First-principles data

Experiment gives KLuS2 (R-3m) a volume of 24.61 Å³/atom (301 K, diffraction). When potassium lutetium sulfide in R-3m is calculated with DFT-r2SCAN, the atomic volume is 24.7 Å³ per atom.
We ran r2SCAN+D3(BJ) on hafnium tin selenide (HfSnSe4) in P-3m1 (-1% biaxial strain in the (0001) plane) and found that its lattice strain perpendicular to the (0001) planes is 0.578 %.
We ran DFT-HSE06 on the W-Re-Mo-Sn compound W4ReMo3Sn4 in Amm2 (+1.5% biaxial strain in the (100) plane) and found that its atomic volume is 18.7 Å³ per atom.
When the La-Ag-Pb compound La2AgPb in Fm-3m is calculated with SG4, the lowest optical-branch frequency at the BZ center (negative for an imaginary mode) is 54.83 cm⁻¹.
We ran DFT-HSE06 on magnesium tungsten nitride (Mg3WN4) in I-42m and found that its theoretical smallest valence-to-conduction band gap at the same k-point is 4.388 eV.
When the Sc-Ti-Cu compound Sc2TiCu in P4/mmm (-1% uniaxial strain along [001]) is calculated with DFT (LDA), the electronic density of states near the Fermi level (within about 0.2 eV) is 1.184 states/eV per atom and the average Fermi velocity is 2.391 10⁵ m/s.
When CdBe4S3Te2 in Imm2 is calculated with DFT-HSE06, the atomic volume is 19.3 Å³ per atom.
When the V-Al compound V2Al in I4/mcm is calculated with DFT-r2SCAN (remark: doubtful), the E − E(I4/mmm) is 240.5 meV atom⁻¹.
Experimentally, SO2 (Aea2) has a refractive index of 1.48 (film, at 670 nm, 85 K, two-angle laser interferometry). We ran GAM on sulfur dioxide in P42/mbc and found that its strong optical absorption onset E_onset at 10 μm⁻¹ is 4.669 eV, its power reflection coefficient at 589 nm is 10.71 %, its refractive index at a wavelength of 589 nm is 1.973, its extinction coefficient at 589 nm is 0.000, its refractive index at a wavelength of 193 nm is 2.105 and its extinction coefficient at 193 nm is 0.965.
When tantalum vanadium tungsten nitride (Ta2VWN4) in P3m1 (-2.4% biaxial strain in the (0001) plane) is calculated with DFT-r2SCAN, the lattice parameter a is 2.793 Å, the length of lattice vector c is 11.51 Å, the D_calc is 13.94 g/cc, the mean nearest-neighbor separation is 2.139 Å, the shortest N–X distance (X in the first shell) is 2.059 Å and the longest N–X distance (X = first-shell neighbor) is 2.225 Å.
Measurements on La2MoO6 (I-42m) find a = 4.089, c = 15.99 Å (diffraction). When La2MoO6 in I-42m is calculated with DFT-PBEsol, the lattice parameter a is 4.251 Å, the length of lattice vector c is 16.14 Å, the D_calc is 5.350 g/cc and the mean nearest-neighbor separation is 2.052 Å.
When In5AlN4P2 in P3m1 is calculated with DFT-r2SCAN, the lattice parameter a is 3.659 Å, the length of lattice vector c is 18.29 Å, the D_calc is 5.631 g/cc and the mean nearest-neighbor separation is 2.169 Å.
We ran DFT-PBEsol on TmAuGe in P63mc (remark: doubtful) and found that its electronic density of states near the Fermi level (within about 0.2 eV) is 3.181 states/eV per atom.
When ScB3N4 in Amm2 is calculated with DFT-HSE06, the theoretical smallest valence-to-conduction band gap at the same k-point is 3.725 eV.
When neodymium iron nickel oxide (Nd2FeNiO6) in P4/mmm is calculated with PET-OMat-S (machine-learned potential) (remark: without LO-TO splitting), the highest phonon wavenumber at q = 0 (without LO–TO splitting) is 665 cm⁻¹.
We ran DFT-HSE06 on Ta3Zr2Fe2 in C2/m and found that its atomic volume is 17.4 Å³ per atom.
We ran DFT (LDA) on the Ba-Ca-Zn-Cd compound Ba2Ca2ZnCd in Amm2 (remark: doubtful: it relaxed to a cell whose proportions differ from the given one's by over 8%) and found that its atomic volume is 32.9 Å³ per atom.
When Cs2NaSbO4 in I-4 (at 0.5 GPa) is calculated with DFT-HSE06, the volume strain εV is -1.756 %.
We ran PET-OMat-S (machine-learned potential) on the Ti-Mo-Ni-Ga compound TiMoNiGa5 in Pmm2 and found that its E_form is -0.25 eV atom⁻¹.
We ran DFT-HSE06 on the V-Co compound V11Co in Immm (-1.2% uniaxial strain along [001]) and found that its theoretical VBM–CBM gap is 0.00 eV.
We ran DFT-r2SCAN on the Fe-Cu-Pd-Ni compound Fe6Cu3PdNi2 in P4/mmm (-1.5% biaxial strain in the (001) plane) and found that its atomic volume is 11.8 Å³ per atom.
When ScH3 in R-3c (at 10 GPa) is calculated with WC, the atomic volume is 8.0 Å³ per atom.
When the Sc-Rh-Pt-Ga compound Sc4RhPt2Ga in R-3m is calculated with MACE-MPA-0 (machine-learned potential), the lowest optical-branch frequency at the BZ center (negative for an imaginary mode) is 55.04 cm⁻¹.
When MoRh6Ga in P4/mmm (+2.4% uniaxial strain along [100], other dimensions held) is calculated with r2SCAN+SOC, the electronic density of states near the Fermi level (within about 0.2 eV) is 0.639 states/eV per atom.